CsYS2 in No. 166 by r²SCAN => calculated minimum direct energy gap 3.098 eV
ε-indium monoselenide, uniaxial [0001] strain of +2.4% by HSE06+D3 => calculated minimum direct energy gap 1.391 eV [experimental value: unstrained InSe (P-6m2): band gap 1.31 eV (4 K, near-band-edge photoluminescence peak)]
half-Heusler TaRhSn by PBEsol0 => calculated minimum direct energy gap 2.777 eV
TeSe3O8 in No. 40, uniaxial [010] strain of -1% by HSE06+D3(BJ) => calculated minimum direct energy gap 4.888 eV, E(ε) − E(0) 0.145 meV atom⁻¹, applied uniaxial stress (σ > 0 for tension) -0.314 GPa
SnCl3Br in No. 31, pressure: 4.5 GPa by revM11 => calculated minimum direct energy gap 9.193 eV
ZnTe in F-43m, at 6 GPa by DD-r2SCANH => calculated minimum direct energy gap 3.044 eV [experimental value: ZnTe (F-43m) at ambient pressure: band gap 2.26 eV (bulk)]
AgBiF4 in I41/amd, +1.6% biaxial strain in the (001) plane by HSE => calculated minimum direct energy gap 5.108 eV, E(ε) − E(0) 2.769 meV atom⁻¹, average in-plane normal stress (+ tensile, − compressive) 1.762 GPa
Sr2ScNbO6 in No. 225 by DD-r2SCANH+SOC => calculated minimum direct energy gap 5.120 eV
TlAsTe2 in No. 160 by HSE => calculated minimum direct energy gap 0.723 eV
RbLiMgTe2 in No. 119 by SCAN => calculated minimum direct energy gap 3.009 eV
MgZn5S4Te2 in No. 8 by GLLB-SC => calculated minimum direct energy gap 1.927 eV
LuCuO2 in No. 194 by DD-RSH-CAM => calculated minimum direct energy gap 5.168 eV
FrCsAg2Te2 in P-3m1 by HSE => calculated minimum direct energy gap 1.253 eV, reciprocal of the direction-averaged inverse hole effective mass 0.220 mₑ
BeZnSeTe in No. 25 by DD-r2SCANH => calculated minimum direct energy gap 2.628 eV
CuAu-I ordered InGaAs2, uniaxial [001] strain of +2% by SCAN+rVV10 (remark: doubtful: the gap is so narrow that the bands may be crossed or inverted) => calculated minimum direct energy gap 0.045 eV [experimental value: Ga0.5In0.5As (alloy, F-43m): band gap 0.72 eV (polycrystal, 300 K, direct, n = 5e16 to 2.5e18 cm-3, photoconductivity)]
AgBi3O6 in No. 10 by HSE => calculated minimum direct energy gap 1.692 eV